## TaWSi4 in Cmmm
r²SCAN results
volume: 13.9 A^3/atom

## Na4Cl3F in Pm-3m
PBE+D3(BJ) results
volume: 19.8 A^3/atom

## body-centered cubic V, at a pressure of 4 GPa
r²SCAN results
volume: 13.0 A^3/atom
experiment: V (Im-3m) at ambient pressure: volume 13.88 Å³/atom (diffraction)

## rock-salt ScSb, (110) plane strained biaxially by -0.5%
PBEsol results
volume: 24.3 A^3/atom
experiment: unstrained ScSb (Fm-3m): volume 24.87 Å³/atom (diffraction)

## ScAlN2 in R3m
PBEsol results
volume: 12.4 A^3/atom

## zinc-blende AlAs in F-43m, +0.75% uniaxial strain along [111]
GFN1-xTB (tight binding) results
volume: 21.8 A^3/atom
experiment: unstrained AlAs (F-43m): volume 22.67 Å³/atom (diffraction)

## ZrNCl in R-3m, at a pressure of 1.5 GPa
optB88-vdW results
volume: 16.9 A^3/atom
experiment: ZrNCl (R-3m) at ambient pressure: volume 17.29 Å³/atom (diffraction)

## Mg3ZnO4 in Pm-3m, (001) plane strained biaxially by -1%
PBE results
volume: 9.6 A^3/atom

## marcasite FeS2 in Pnnm, at a pressure of 15 GPa
PET-OMAD-S (machine-learned potential) results
volume: 12.0 A^3/atom
experiment: FeS2 (Pnnm) at ambient pressure: volume 13.61 Å³/atom (diffraction)

## B1 HfC
PBE results
volume: 12.5 A^3/atom

## wurtzite ZnO in P63mc, -0.5% biaxial strain in the (0001) plane
PET-MAD-S 1.6 (machine-learned potential) results
volume: 11.7 A^3/atom
experiment: unstrained ZnO (P63mc): volume 11.90 Å³/atom (298 K, diffraction)

## wurtzite BP, at a pressure of 1.5 GPa
PBEsol results
volume: 11.5 A^3/atom
experiment: BP (F-43m) at ambient pressure: volume 11.77 Å³/atom (diffraction)

## MoSi2-type Hf2Cu
PET-OMAD-S (machine-learned potential) results
volume: 18.2 A^3/atom
experiment: volume 18.64 Å³/atom (diffraction)

## TaZrC2 in P4/mmm
PBEsol results
volume: 11.7 A^3/atom

## zircon-type YAsO4 in I4_1/amd
PET-OMAD-S (machine-learned potential) results
volume: 13.2 A^3/atom
experiment: volume 12.40 Å³/atom (diffraction)

## Sr2CaNSb in P4/mmm
LAK results
volume: 27.0 A^3/atom

## fcc Ca in Fm-3m, +1% biaxial strain in the (111) plane
PBEsol results
volume: 41.2 A^3/atom
experiment: unstrained Ca (Fm-3m): volume 43.93 Å³/atom (298 K, diffraction)

## LaZn in Pm-3m, (110) plane strained biaxially by -1.5%
revPBE results
volume: 26.9 A^3/atom
experiment: unstrained LaZn (Pm-3m): volume 26.37 Å³/atom (diffraction)

## α-cristobalite SiO2, at a pressure of 6 GPa
non-SCC DFTB (tight binding) results
volume: 10.3 A^3/atom
experiment: SiO2 (P41212) at ambient pressure: volume 14.40 Å³/atom (338 K, diffraction)

## NaNCO in R3m, (0001) plane strained biaxially by +1%
r²SCAN results
volume: 14.0 A^3/atom
experiment: unstrained NaNCO (R3m): volume 13.93 Å³/atom (diffraction)

## B2 ScAg in Pm-3m
rSCAN results
volume: 19.9 A^3/atom
experiment: volume 19.86 Å³/atom (diffraction)

## Li2AlGaTe4 in I-4
PBEsol results
volume: 29.5 A^3/atom

## w-AlN, at a pressure of 4 GPa
PBE results
volume: 10.4 A^3/atom
experiment: AlN (P63mc) at ambient pressure: volume 10.43 Å³/atom (diffraction)

## In2BP2As in I-4m2
PET-OMat-S (machine-learned potential) results
volume: 21.5 A^3/atom

## A15 Nb3Ir
revPBE results
volume: 17.4 A^3/atom
experiment: volume 16.89 Å³/atom (diffraction)

## cubic diamond (C), at a pressure of 5 GPa
r²SCAN results
volume: 5.6 A^3/atom
experiment: C (Fd-3m) at ambient pressure: volume 5.67 Å³/atom (293 K, diffraction)

## WMoB in P3m1
r²SCAN results
volume: 12.9 A^3/atom

## B1 NaF, at a pressure of 1.5 GPa
PBEsol results
volume: 12.0 A^3/atom
experiment: NaF (Fm-3m) at ambient pressure: volume 12.49 Å³/atom (341 K, diffraction)

## B2 TiRu, (110) plane strained biaxially by +1%
PBEsol results
volume: 14.3 A^3/atom
experiment: unstrained TiRu (Pm-3m): volume 14.47 Å³/atom (diffraction)

## AlH3 in R-3c, +2% biaxial strain in the (10-10) plane
PBEsol results
remark: doubtful
volume: 8.2 A^3/atom
experiment: unstrained AlH3 (Pnnm): volume 9.52 Å³/atom (293 K, diffraction)

## LaAuGe in P63mc, at 2 GPa
PBEsol results
volume: 22.5 A^3/atom
experiment: LaAuGe (P63mc) at ambient pressure: volume 23.45 Å³/atom (diffraction)

## KO3Cl phase II
WC results
volume: 15.8 A^3/atom
experiment: KO3Cl (P21/m): volume 17.05 Å³/atom (diffraction)